Simulation summary

formula & space group & case & functional & remark & average volume per atom [Å³ per atom] & observed \\
\hline
pyrite-type OsS2 & Pa-3 & - & PET-MAD-S 1.6 (machine-learned potential) & - & 15.0 & volume 14.79 Å³/atom (diffraction) \\
rhombohedral YOF & - & C2/m symmetry prior to optimization & SevenNet-l3i5 (machine-learned potential) & - & 13.6 & volume 13.10 Å³/atom (diffraction) \\
PbZnTe$_2$ & I4/mcm, tetragonal & external pressure of 2 GPa & r2SCAN+SOC & - & 27.5 & - \\
ordered W$_{0.5}$Mo$_{0.5}$N & Pmm2, orthorhombic & - & PBEsol & - & 10.0 & - \\
Ba$_3$PbNb$_2$O$_9$ & P6$_3$/mmc, hexagonal & ε$_{biax}$ = +1% in the (0001) plane & PBEsol & - & 16.7 & - \\
1T-TiSe$_2$ & P$\bar{3}$m1, trigonal & external pressure of 0.5 GPa & LDA & - & 19.5 & TiSe2 (P-3m1) at ambient pressure: volume 21.80 Å³/atom (diffraction) \\
InGaTe$_3$ & P6$_3$/mmc, hexagonal & - & r²SCAN & - & 32.2 & - \\
LaTi2BiO6 & R32 & -0.8% biaxial strain in the (0001) plane & PBEsol & - & 12.0 & - \\
Al$_3$B$_5$As$_8$ & Cm, monoclinic & ε$_{biax}$ = -1% in the (010) plane & PET-MAD-S 1.6 (machine-learned potential) & - & 17.1 & - \\
Hf$_2$TaTiN$_4$ & Cmmm, orthorhombic & - & PBE & - & 11.0 & - \\
MgGeO$_3$ ilmenite & - & - & PBE & - & 10.1 & volume 9.67 Å³/atom (diffraction) \\
ordered WSe$_{1.25}$Te$_{0.75}$ & P3m1, trigonal & ε$_{biax}$ = -2.4% in the (0001) plane & PBE+D3(BJ) & - & 20.6 & - \\
ordered W$_{0.75}$Mo$_{0.25}$S$_2$ & P$\bar{6}$m2, hexagonal & - & PBE+D3(BJ) & - & 17.4 & - \\
Sn$_2$Pb$_4$C$_3$Ge$_3$ & P3m1, trigonal & - & r²SCAN & - & 23.7 & - \\
scheelite SrWO4 & I41/a & -3% biaxial strain in the (001) plane & PET-OMAD-S (machine-learned potential) & - & 13.9 & - \\
BaNi2As2 & C2/m & +1.2% biaxial strain in the (001) plane & PBEsol & - & 19.7 & - \\
LaCu$_2$Si & R$\bar{3}$m, rhombohedral & - & PW91 & - & 18.8 & - \\
zincblende Si$_{0.5}$Ge$_{0.5}$ & F$\bar{4}$3m, cubic & external pressure of 4 GPa & revTPSS & - & 20.6 & - \\
K$_5$AgTe$_3$ & P$\bar{6}$2m, hexagonal & - & PBEsol & - & 42.0 & - \\
Li7Mn4CoO12 & C2 & - & r²SCAN & not the ground state & 8.4 & - \\
BeHg$_2$SiC$_2$ & P$\bar{6}$m2, hexagonal & - & rev-vdW-DF2 & - & 16.0 & - \\
BaSrHfPbO$_6$ & F$\bar{4}$3m, cubic & - & SCAN & - & 14.7 & - \\
Hg$_3$STe$_2$ & P3m1, trigonal & under uniaxial strain of +1.5% in the [0001] direction & PET-OMAD-S (machine-learned potential) & - & 31.6 & - \\
BaTiO$_2$S & P4/mmm, tetragonal & - & MACE-MPA-0 (machine-learned potential) & - & 16.4 & - \\
Ag3BS3 & R-3c & - & SevenNet-0 (machine-learned potential) & doubtful: it relaxed to a cell whose proportions differ from the given one's by over 8% & 21.3 & - \\
ordered Ga$_{0.5}$In$_{0.5}$N & P$\bar{4}$m2, tetragonal & external pressure of 1.5 GPa & GFN1-xTB (tight binding) & - & 14.6 & - \\
BiNb$_2$SbS$_4$ & P$\bar{3}$m1, trigonal & ε$_{biax}$ = -1% in the (0001) plane & PET-OMat-S (machine-learned potential) & - & 21.3 & - \\
Al$_3$BP$_2$As$_2$ & Pmm2, orthorhombic & - & SevenNet-0 (machine-learned potential) & - & 19.4 & - \\
BeGeAs2 & R3m & - & LDA & - & 19.2 & - \\
monoclinic ZrO2 & P21/c & +2% uniaxial strain along [001] & LDA & - & 11.5 & unstrained ZrO2 (P21/c): volume 11.88 Å³/atom (diffraction) \\
MgZn$_5$O$_6$ & P3m1, trigonal & ε$_{biax}$ = -0.8% in the (10$\bar{1}$0) plane & MACE-MPA-0+D3(BJ) (machine-learned potential) & - & 12.0 & - \\
Pt3LiPd & P21/m & - & PBEsol & - & 14.3 & - \\